Within DFT (PBEsol), TaMo2 in I4/mmm is found to have an ab-plane electron-phonon resistivity at room temperature of 3.687 micro-ohm cm, a phonon contribution to the c-axis resistivity at room temperature of 4.369 micro-ohm cm, an EPC constant λ of 0.192 and an electron mean free path λ (300 K) of 23.75 nm.
LaB6 in Pm-3m (-2.4% biaxial strain in the (001) plane, other dimensions held) was studied in DFT (PBEsol), where its ab-plane electron-phonon resistivity at room temperature equals 5.540 micro-ohm cm, its phonon contribution to the c-axis resistivity at room temperature equals 5.594 micro-ohm cm, its EPC constant λ equals 0.194 and its electron mean free path λ (300 K) equals 29.30 nm. Experimentally, unstrained LaB6 (CaB6-type cubic, Pm-3m) has a resistivity of 8.9 μΩ cm (300 K, resistivity). Experimentally, unstrained LaB6 (Pm-3m) has a resistivity of 15 μΩ cm (300 K) and an electron–phonon coupling constant of 0.33 (by McMillan's formula, from superconducting transition temperature).
Within DFT (PBEsol), Cu<sub>2</sub>LuSi<sub>2</sub> in I4/mmm (same cell size and shape as CaCu<sub>2</sub>Si<sub>2</sub>) is found to have an ab-plane electron-phonon resistivity at room temperature of 12.07 micro-ohm cm, a phonon contribution to the c-axis resistivity at room temperature of 10.72 micro-ohm cm, an EPC constant λ of 0.275 and an electron mean free path λ (300 K) of 13.86 nm.
Within r2SCAN meta-GGA, Zr<sub>2</sub>TiN<sub>3</sub> in P-3m1 is found to have an ab-plane electron-phonon resistivity at room temperature of 22.54 micro-ohm cm, a phonon contribution to the c-axis resistivity at room temperature of 19.98 micro-ohm cm, an EPC constant λ of 0.844 and an electron mean free path λ (300 K) of 3.872 nm.